Simulation summary

Pt2Pd3Cu (space group P4/mmm, tetragonal)
functional: r²SCAN
electronic density of states near the Fermi level (within about 0.2 eV): 1.446 states/eV per atom

Ti2Co2Ni2GaAl (space group P-4m2), neutral Ti vacancy (site 2 of 2), 32-atom cell, from the pure elements
functional: PET-OMat-S (machine-learned potential)
formation energy: 2.82 eV

SnSi3C2Ge2 (space group Pm), neutral Si vacancy (site 6 of 6), 32-atom cell
functional: GGA-PBEsol
electronic density of states near the Fermi level (within about 0.4 eV): 0.160 states/eV per atom

Ti3VCN3 (space group R3m, rhombohedral)
functional: HSE
remark: doubtful: it includes the strain energy of another functional's geometry
heat of formation: -1.49 eV atom⁻¹

InGaB2As4(010) surface (space group P1, triclinic), 3.7 Å film
functional: GGA-PBEsol
electron affinity: 4.05 eV

Cr2AlInSe6 (space group Cm)
functional: HSE12s
calculated band gap: 0.98 eV

Rh2Cd5 (space group Pbam), neutral Ar interstitial, 28-atom cell, Rh-rich
functional: GGA-PBEsol
formation energy: 4.08 eV

CsK2CoO2 (space group I4/mmm, tetragonal)
functional: GGA-PBEsol
calculated widest DOS gap near the Fermi level EF: 0.896 eV
calculated gap between the highest occupied and lowest unoccupied levels: 0.896 eV

Y3LuSi4 (space group Cm, monoclinic)
functional: GGA-PBEsol
B0: 98 GPa

3R-ScCuO2, Rh at the Sc position, 1 in 7
functional: GW (G0W0@r2SCAN)
calculated widest DOS gap near the Fermi level EF: 3.099 eV
calculated gap between the highest occupied and lowest unoccupied levels: 3.099 eV
expt.: undoped ScCuO2 (3-layer polytype, R-3m): optical gap 3.88 eV (powder, UV-vis absorption spectra)

IrGe4 (space group P3121, trigonal), Pt at the Ge position (site 2 of 3), 1 in 24
functional: AM05
remark: doubtful: it includes the strain energy of another functional's geometry
energy of substitution: 0.36 eV

CaMg6Y2(11-20) surface (space group P6/mmm, hexagonal), 13.5 Å film
functional: r2SCAN+rVV10
electronic density of states near the Fermi level (within about 0.2 eV): 1.023 states/eV per atom

MoAl4(101) surface (space group I4/m, tetragonal), 12.4 Å film
functional: r2SCAN+SOC
electronic density of states near the Fermi level (within about 0.2 eV): 0.488 states/eV per atom

Sr2Au3Zn4Sn (space group P-4m2, tetragonal)
functional: r²SCAN
electronic density of states near the Fermi level (within about 0.4 eV): 0.411 states/eV per atom

Sc8Rh4Co2NiPd (space group P2/m, monoclinic)
functional: r²SCAN
mean interatomic distance between palladium and its 14 nearest neighbouring atoms: 2.975 angstrom
mean interatomic distance between nickel and its 14 nearest neighbouring atoms: 2.949 angstrom

Co2PdNi(11-20) surface (space group P-6m2, hexagonal), 5.1 Å film
functional: HSE
net spin moment: 1.28 μB per atom

YRuSb2(101) surface (space group P4/nmm, tetragonal), 11.8 Å film
functional: SOGGA
remark: doubtful: it includes the strain energy of another functional's geometry
surface energy: 1.23 J m-2

Y6FeSn2(10-10) surface (space group P-62m, hexagonal), 7.0 Å film
functional: PET-OMat-S (machine-learned potential)
surface energy: 0.95 J m-2

WMo3S4Te4 (space group P-6m2, hexagonal), Br at the S position (next to 3 Mo), 1 in 16
functional: rVV10
energy of substitution: 1.01 eV

AuCu2InS4 (space group I-42m, tetragonal), neutral missing Cu atom, 32-atom cell
functional: r²SCAN
average outward relaxation of the first-neighbor shell around the defect: 0.003 angstrom
displacement d_max of the most displaced host atom: 0.266 angstrom

CuHgSI(010) surface (space group Pna21, orthorhombic), 8.3 Å film
functional: HSE
VBM depth below vacuum: 6.00 eV

LaAuCu4 (space group F-43m, cubic), Pt at the Au position, 1 in 4
functional: v2-sregTM
electronic density of states near the Fermi level (within about 0.4 eV): 0.478 states/eV per atom

CaAu2SiS4 (space group I222)
functional: HSE
onset of the high-absorption region (α ≥ 10/μm): 3.440 eV
reflectance at 589 nm: 19.04 %
589 nm refractive index: 2.548
optical constant k at λ = 589 nm: 0.000
193 nm refractive index: 2.336
optical constant k at λ = 193 nm: 1.415

GaAl2N2As (space group P1), neutral Cu interstitial, 24-atom cell, from the pure elements
functional: GGA-PBEsol
formation energy: 2.03 eV

TaW5Mo4 (space group P4/mmm, tetragonal)
functional: HSE
remark: doubtful
electronic density of states near the Fermi level (within about 0.2 eV): 0.374 states/eV per atom

Sn4Ge3 (space group P1, triclinic), neutral missing Ge atom (site 6 of 6), 28-atom cell
functional: r²SCAN
average outward relaxation of the first-neighbor shell around the defect: -0.408 angstrom
displacement d_max of the most displaced host atom: 0.532 angstrom

Ti4IrAu (space group P4/mmm, tetragonal), Cu at the Ir position, 1 in 4
functional: GGA-PBEsol
energy of substitution: 1.66 eV

V2Ru3Zn (space group P4/mmm, tetragonal), Au at the Ru position (next to 6 Ru and 8 V), 1 in 12
functional: r2SCAN+SOC
electronic density of states near the Fermi level (within about 0.4 eV): 0.603 states/eV per atom

Mn5CoNi4 (space group P4/m, tetragonal)
functional: PBEsol+DMFT
largest long-lived d-shell local moment in the paramagnetic state: 3.615 Bohr magnetons
max. instantaneous d moment: 3.752 Bohr magnetons

Rb2K2CdP2(11-20) surface (space group R-3m, rhombohedral), 11.6 Å film
functional: r²SCAN
electron affinity: 1.81 eV

YPdAu4 (space group R3m), Cd substituting for Au (6-fold site), 6.25% Cd
functional: HSE
electronic density of states near the Fermi level (within about 0.4 eV): 0.368 states/eV per atom

Ca2Mg3Y (space group P4/mmm, tetragonal), In at the Mg position (14-fold site), 1 in 12
functional: GGA-PBEsol
energy of substitution: -1.09 eV